Simulation summary

rhombohedral Sc2MgO4 (space group R3m)
functional: TM
volume per atom: 12.3 Å^3/atom

D019 Ti3In
functional: PBEsol
volume per atom: 17.5 Å^3/atom

tetragonal BeTe (space group P42/mnm), uniaxially strained by +2% along [110]
functional: GFN1-xTB (tight binding)
volume per atom: 22.8 Å^3/atom

tetragonal CoPt3Ni4 (space group P4/mmm)
functional: EAM (force field)
lowest optical-branch frequency at the BZ center (negative for an imaginary mode): 52.09 cm-1

LuScTe2BrCl (space group Pmm2), -1.5% biaxial strain in the (001) plane
functional: HSE06+D3
calculated energy gap: 1.21 eV

PtAl6 (space group C2/m)
functional: r²SCAN+SOC
density of states within about 0.2 eV of the Fermi energy: 0.312 states/eV per atom

CaSbO2Cl (space group P21/m), +2% biaxial strain in the (001) plane, other dimensions held
functional: GW (G₀W₀@HSE06)
calculated energy gap: 5.47 eV

hexagonal CsYS2 (space group P63/mmc)
functional: r²SCAN
remark: without LO-TO splitting
ω_max(Γ): 309 cm-1

trigonal Ca3SSe2 (space group P-3m1)
functional: optPBE-vdW
θD^el: 364.8 K

orthorhombic SiGe (space group I212121)
functional: r²SCAN
lowest optical-branch frequency at the BZ center (negative for an imaginary mode): 107.6 cm-1
κl,avg (300 K): 39.62 W/mK
average κL at 300 K (isotopically pure): 44.83 W/mK

hexagonal SrMg3Cu2 (space group P6/mmm), using the SrMg3Ag2 cell parameters
functional: HSE06
calculated energy gap: 0.00 eV

δ-VN
functional: PBEsol
volume per atom: 8.5 Å^3/atom
observed: volume 8.79 Å³/atom (diffraction)